Calculations on Ta7Ir [Im-3m, #229] with vdW-DF-C09 yield a bulk modulus of 234 GPa. Calculations on Nb4SiC5 [R3m, #160] with LAK yield a density of states within about 0.2 eV of the Fermi level of 0.593 states/eV per atom. With DFT-PBEsol, we obtain for TaNbN2 [P-3m1, #164] (+0.75% (11-20) biaxial strain) a volume of 10.7 Å³ per atom. Calculations on In2AsSb [P-4m2, #115] with DFT-r2SCAN yield an energy relative to the R3m order of -4.109 meV/atom. With B3PW91, we obtain for Sr2AlBiO6 [I4/m, #87] a calculated band gap of 2.68 eV. With BEEF-vdW, we obtain for AgCu2I4 [P-42m, #111] (P = 1 GPa) a volume of 33.2 Å³ per atom. Calculations on Tl2PdHg2Cl8 [C2/m, #12] with PET-OMat-S (machine-learned potential) (remark: doubtful: it includes the strain energy of another functional's geometry) yield a formation energy of -0.88 eV per atom. Calculations on CaBi2ZrO6 [R3, #146] with r²SCANh yield a calculated band gap of 4.33 eV. Calculations on InSnBi [Pnma] (+1% biaxial strain in the (010) plane) with DFT-r2SCAN yield a longest distance from Bi to its first shell of neighbours of 3.946 Å. With r²SCAN+D3(BJ), we obtain for Ta3TeSe5 [Cm] a volume of 22.8 Å³ per atom. Calculations on α-cristobalite germania (-1.6% strain applied along the [110] axis) with DFT (LDA) yield a volume of 13.6 Å³ per atom. Experiment gives unstrained GeO2 (P42/mnm) a volume of 9.21 Å³/atom (diffraction). Calculations on FePdS2 [P-6m2, #187] with DFT-r2SCAN yield an elastic constant C12 of 49.24 GPa, an elastic constant C13 of 57.25 GPa, an elastic constant C33 of 388.6 GPa, an elastic constant C44 of 26.84 GPa, a largest spin moment on one atom of 2.581 μB and a Poisson's ratio (Hill average) of 0.306.